Calculated properties

InNiCoHf [F-43m, No. 216], (110) facet, 8.7 Å film
functional: HSEsol
remark: doubtful
work function Φ: 4.45 eV

CuRh6Mg5 [C2/m, No. 12]
functional: r2SCAN meta-GGA
average DOS within approximately ±0.4 eV of the Fermi level: 0.809 states/eV per atom

Sn6InCu3Au2 [P-3m1, No. 164], (10-10) facet, 11.2 Å film
functional: WC
average DOS within approximately ±0.2 eV of the Fermi level: 0.412 states/eV per atom

Cu4Mg2Ca [I4/mmm, No. 139], (100) facet, 13.1 Å film
functional: DFT (PBEsol)
average DOS within approximately ±0.2 eV of the Fermi level: 0.441 states/eV per atom

VBaO3Cl [Pnma, No. 62], fluorine dopant on an oxygen site (F(O)) (2-fold site), 1 in 24
functional: vdW-DF-C09
remark: doubtful: it includes the strain energy of another functional's geometry
substitutional energy: -0.19 eV

KB3S5 [P1]
functional: HSE06 hybrid DFT
theoretical widest band gap in the vicinity of the Fermi level: 3.623 eV
theoretical energy separation between the highest filled and lowest empty states: 3.623 eV

PdMgSrBa [R3m, No. 160], (11-20) facet, 9.1 Å film
functional: AM05
average DOS within approximately ±0.2 eV of the Fermi level: 0.519 states/eV per atom

AlPd6La2 [P-3m1, No. 164]
functional: PET-OMat-S (machine-learned potential)
heat of formation: -0.86 eV per atom

tricobalt boride (Co3B) [Pnma, No. 62], (100) facet, 10.2 Å film
functional: HSE06 hybrid DFT
theoretical band gap: 0.00 eV
experiment: bulk Co3B (Pnma): band gap = 0 eV (a metal, no gap)

SnZnCo [Ama2, No. 40], (010) facet, 8.1 Å film
functional: DFT (PBEsol)
average DOS within approximately ±0.2 eV of the Fermi level: 0.909 states/eV per atom
spin polarisation of the electronic states near the Fermi level: -48.42 %
largest atomic spin magnetic moment: 0.834 μB

Zr4CSb2As [P-3m1, No. 164], (11-20) facet, 7.2 Å film
functional: HSE06 hybrid DFT
theoretical band gap: 0.00 eV

MoAl5 [P6322], Li substituting for Al (site 2 of 3), 2.5% Li
functional: DFT (PBEsol)
average DOS within approximately ±0.4 eV of the Fermi level: 0.239 states/eV per atom

In4CuAu [P4/mmm, No. 123]
functional: r2SCAN meta-GGA
heat of formation: -0.19 eV per atom

Co6TiP4 [P-6m2, No. 187], carbon dopant on a phosphorus site (C(P)) (6-fold site), 1 in 12
functional: DFT (PBEsol)
average DOS within approximately ±0.4 eV of the Fermi level: 0.765 states/eV per atom

AlFeF6 [R-3, No. 148]
functional: PBE0
theoretical widest band gap in the vicinity of the Fermi level: 6.380 eV
theoretical energy separation between the highest filled and lowest empty states: 6.380 eV
largest atomic spin magnetic moment: 4.310 μB

Al8Pt3NiRu4 [I4/mmm, No. 139]
functional: SevenNet-l3i5 (machine-learned potential)
compression modulus: 183 GPa

Pt2LaMg2 [I4/mmm, No. 139], (100) facet, 10.2 Å film
functional: DFT-LDA
remark: doubtful: it includes the strain energy of another functional's geometry
surface energy: 1.23 J/m2

Cu2P, (111)-oriented slab, about 12 Å thick, with Ir for the outermost Cu
functional: HSE06 hybrid DFT
work function Φ: 5.17 eV

AuAg4, (10-11) film, about 10 Å thick ({733} on the underlying cubic axes), with In for the outermost Ag
functional: WC
work function Φ: 4.29 eV

PbB2Se4 [I422, No. 97], phosphorus dopant on a selenium site (P(Se)), 1 in 16
functional: SevenNet-0 (machine-learned potential)
substitutional energy: 0.38 eV

Sn2Pd4Ca [I4/mcm, No. 140], (101) facet, 8.7 Å film
functional: HSE06 hybrid DFT
work function Φ: 4.07 eV

Cu2AgNi [I4/mmm, No. 139]
functional: HSE06 hybrid DFT
average DOS within approximately ±0.4 eV of the Fermi level: 0.271 states/eV per atom

Hf8CN7 [P2/m]
functional: r2SCAN meta-GGA
average DOS within approximately ±0.4 eV of the Fermi level: 0.214 states/eV per atom

Co4Rh3 [I4/mmm, No. 139], copper dopant on a cobalt site (Cu(Co)) (site 2 of 2), 1 in 20
functional: DFT (PBEsol)
average DOS within approximately ±0.4 eV of the Fermi level: 1.370 states/eV per atom
spin polarisation of the electronic states near the Fermi level: -17.42 %
total magnetic moment per cell: 35.76 μB
largest atomic spin magnetic moment: 1.747 μB

KGa [Pnma]
functional: LC-ωPBE
remark: doubtful
theoretical widest band gap in the vicinity of the Fermi level: 2.764 eV
theoretical energy separation between the highest filled and lowest empty states: 2.764 eV

sodium niobium oxide (NaNbO3) [Pmc21, No. 26], neutral oxygen vacancy (V(O)) (site 1 of 4), 40-atom cell
functional: HSE06 hybrid DFT
remark: doubtful: a label or description may not fit the structure that was computed
theoretical widest band gap in the vicinity of the Fermi level: 3.399 eV
experiment: NaNbO3 (Pmc21): optical gap = 3.52 eV (at an unstated temperature, from a diffuse-reflectance Tauc plot, on a powder)

Al5Pd4Co [P4/mmm, No. 123], (110) facet, 4.2 Å film
functional: r2SCAN meta-GGA
average DOS within approximately ±0.2 eV of the Fermi level: 0.438 states/eV per atom
spin polarisation of the electronic states near the Fermi level: -4.61 %
largest atomic spin magnetic moment: 1.661 μB

RbC [Pnma, No. 62], neutral carbon vacancy (V(C)) (5-fold site), 32-atom cell
functional: DFT (PBEsol)
total magnetic moment per cell: 2 μB

Ta2Ba2O7 [C2/m, No. 12]
functional: DFT-LDA
theoretical band gap: 4.05 eV

IrZrBa [P4/nmm, No. 129], (100) facet, 9.3 Å film
functional: r2SCAN+SOC
theoretical band gap: 0.00 eV

In3Se2 [R-3m, No. 166], (10-11) facet, 3.5 Å film
functional: r2SCAN+D4
average DOS within approximately ±0.2 eV of the Fermi level: 0.433 states/eV per atom

ReNb2TaS8 [Imm2, No. 44], neutral sulfur vacancy (V(S)) (site 2 of 4), 24-atom cell, from the pure elements
functional: PET-OMAD-S (machine-learned potential)
remark: doubtful: it includes the strain energy of another functional's geometry
E_f: 2.73 eV